- orthorhombic BaAgAuTe₂ [Cmme]: DFT (PBEsol) heat of formation -0.67 eV atom⁻¹
- YVO4 [I41/amd]: GAM heat of formation -2.66 eV atom⁻¹
- tetragonal LaRuNAs [P4/nmm]: optB86b-vdW heat of formation -0.90 eV atom⁻¹
- trigonal Ru₃Ge₂ [P3̄m1]: PET-MAD-S 1.6 (machine-learned potential) heat of formation 0.10 eV atom⁻¹
- trigonal In₂Al₄N₅P [P3m1]: revTPSS heat of formation -0.64 eV atom⁻¹
- B3PSb2 [P3m1]: PET-OMat-S+D3(BJ) (machine-learned potential) heat of formation 0.25 eV atom⁻¹
- trigonal LaGa₂Ge₂ [P3̄m1]: r²SCAN+SOC heat of formation -0.49 eV atom⁻¹
- CaTaN2 [R-3m]: DFT (PBEsol) heat of formation -1.39 eV atom⁻¹ [observed: formation enthalpy = -643.7 kJ/mol (powder, high-temperature oxide melt drop solution calorimetry)]
- hexagonal Mo₂GaC [P6̄m2]: DFT-LDA (remark: doubtful: it includes the strain energy of another functional's geometry) heat of formation -0.12 eV atom⁻¹
- trigonal InGa₅P₃Sb₃ [P3m1]: DFT (PBEsol) heat of formation -0.14 eV atom⁻¹
- In2Al2AsSb3 [Pmm2]: r2SCAN meta-GGA heat of formation -0.29 eV atom⁻¹
- rhombohedral SrCu [R3̄m]: vdW-DF3-opt2 heat of formation -0.12 eV atom⁻¹
- tetragonal BaIr₂Sb₂ [I4/mmm]: MS2 heat of formation -0.48 eV atom⁻¹
- rhombohedral Ta₃Mo₃Sb₂ [R32]: r²SCAN+SOC heat of formation -0.10 eV atom⁻¹
- tetragonal SrRhGe₂Si [I4mm]: HSE06 hybrid DFT (remark: doubtful: it includes the strain energy of another functional's geometry) heat of formation -0.62 eV atom⁻¹
- trigonal Sn₇Ge₃Si₂ [P3m1]: LAK (remark: doubtful: it includes the strain energy of another functional's geometry) heat of formation 0.15 eV atom⁻¹